DFT results

compound; space group; system; theory; remark; result; observed
trigonal LaCeCu₂Si₂; P3̄m1, #164; m/n superlattice, m = 1, n = 1; LDA; -; "density of states within about 0.4 eV of the Fermi level 1.863 states/eV per atom; spin polarisation near the Fermi level 18.40 %; largest spin moment on one atom 0.268 μB"; -
monoclinic MoTeSeF; P2/m, #10; m/n superlattice, m = 1, n = 1; SCAN+rVV10; doubtful: it includes the strain energy of another functional's geometry; formation energy -0.72 eV per atom; -
rhombohedral Ni₅CuIn₂; R3̄m, #166; -; HSE06; -; volume 12.9 Å³ per atom; -
VMo2; P-3m1; -; rev-vdW-DF2; -; density of states within about 0.4 eV of the Fermi level 0.615 states/eV per atom; -
orthorhombic TaCoMo; Imma, #74; m/n superlattice, m = 1, n = 1; PET-OMat-S (machine-learned potential); -; elastic Debye temperature 338.9 K; -
monoclinic Pd₆CuAuIn₂; C2, #5; m/n superlattice, m = 1, n = 1; MACE-MPA-0 (machine-learned potential); -; volume 16.3 Å³ per atom; -
tetragonal YNi₂Si₂; P4/nmm, #129; -; HSE06; -; volume 14.6 Å³ per atom; YNi2Si2 (I4/mmm): volume = 14.97 Å³/atom (diffraction)
cubic NbCd₃; Pm3̄m, #221; -; PBEsol; -; volume 18.8 Å³ per atom; volume = 18.72 Å³/atom (diffraction)
orthorhombic ordered Sc₃Si₀.₅Ge₀.₅S₂; Pmmm, #47; m/n superlattice, m = 1, n = 1; TM; -; density of states within about 0.4 eV of the Fermi level 0.320 states/eV per atom; -
Pt4CuAl3; Pmmm; -; MACE-MPA-0 (machine-learned potential); -; formation energy -0.86 eV per atom; -
RuPtCoNi2Al3; R3m; 2 + 2 superlattice; HSE06; -; calculated band gap 0.00 eV; -
monoclinic ordered Si₀.₅Ge₀.₅; P2₁, #4; m/n superlattice, m = 2, n = 2; r²SCAN; -; volume 19.5 Å³ per atom; -
tetragonal BaAu₃Ga; I4mm, #107; -; HSE06; -; calculated band gap 0.00 eV; -
tetragonal ordered BaZr₀.₅Ti₀.₅O₃; P4mm, #99; m/n superlattice, m = 2, n = 2; LDA; -; mean electron effective mass 0.64 electron masses; -
CsCl-type PdAl; -; -; SevenNet-0 (machine-learned potential); -; formation energy -0.89 eV per atom; PdAl (phase not stated): formation enthalpy = -185 kJ/mol
orthorhombic In₂Au₄BiSb; Amm2, #38; m/n superlattice, m = 1, n = 1; r2SCAN+D4; doubtful: it includes the strain energy of another functional's geometry; formation energy -0.12 eV per atom; -
trigonal Zr₂C (dizirconium carbide); P3̄m1, #164; -; r²SCAN; -; volume 17.5 Å³ per atom; -
orthorhombic ordered Ba₀.₅Ca₀.₅Mg₀.₇₅Cd₀.₂₅; Fmmm, #69; m/n superlattice, m = 1, n = 1; HSE06; -; formation energy -0.08 eV per atom; -
tetragonal Rb₂CuAuC₄; P4/mmm, #123; m/n superlattice, m = 1, n = 1; HSE06+BSE; doubtful: differences from other cells or methods may come from unequal k-meshes, smearings or other settings; median energy of the optical transitions 3.745 eV; -
AlGa; C2/m; 4 + 4 superlattice; WC; -; calculated band gap 0.00 eV; -
TaNb2SiGe; Cmmm; 2 + 2 superlattice; PET-MAD-S 1.6 (machine-learned potential); -; volume 16.2 Å³ per atom; -
SrMgCoGa2; P4/mmm; -; HSE06; doubtful: it includes the strain energy of another functional's geometry; formation energy -0.21 eV per atom; -
tetragonal ReGaSi; P4/nmm, #129; -; r²SCAN; -; mean electron effective mass 0.51 electron masses; -
monoclinic ordered Ba₀.₅Sr₀.₅CuGe₂; C2/m, #12; m/n superlattice, m = 2, n = 2; r²SCAN; -; "density 6.145 g/cm³; mean distance to the nearest neighbour 2.686 Å; lattice constant a 17.98 Å; lattice constant b 4.558 Å; lattice constant c 8.477 Å; β of the conventional cell 90.02 °"; -
Co₂AsTe₂; -; ultrathin sheet; LDA; -; work function 4.81 eV; -
tetragonal Ti₂MoCu; P4/mmm, #123; -; r²SCAN; -; volume 15.1 Å³ per atom; -
tetragonal ordered Ba₀.₅Sr₀.₅Se₂Te; P4̄, #81; m/n superlattice, m = 1, n = 1; r²SCAN; -; formation energy -1.19 eV per atom; -
orthorhombic Ni₃Sn; Pmmn, #59; -; mBEEF; doubtful: it includes the strain energy of another functional's geometry; formation energy -0.19 eV per atom; Ni3Sn (LT, P63/mmc): formation enthalpy = -93.8 kJ/mol, or -0.243 eV/atom (298 K)
monoclinic ordered Hf₀.₅Zr₀.₅Te₀.₅Se₀.₅; Pm, #6; m/n superlattice, m = 1, n = 1; HSE06; -; density of states within about 0.4 eV of the Fermi level 0.275 states/eV per atom; -
monoclinic LaScZr₂P₄; P2/m, #10; m/n superlattice, m = 1, n = 1; PET-OMat-S (machine-learned potential); -; volume 20.6 Å³ per atom; -
monoclinic SrAgBiSe₃; P2₁/m, #11; -; PBEsol; -; formation energy -0.85 eV per atom; -
cubic LaRuAl₃; Pm3̄m, #221; -; PBEsol+DMFT; -; "largest lasting moment of a d shell in the paramagnet 0.000 μB; largest instantaneous moment of a d shell 1.306 μB; mass enhancement of the quasiparticles 1.040"; -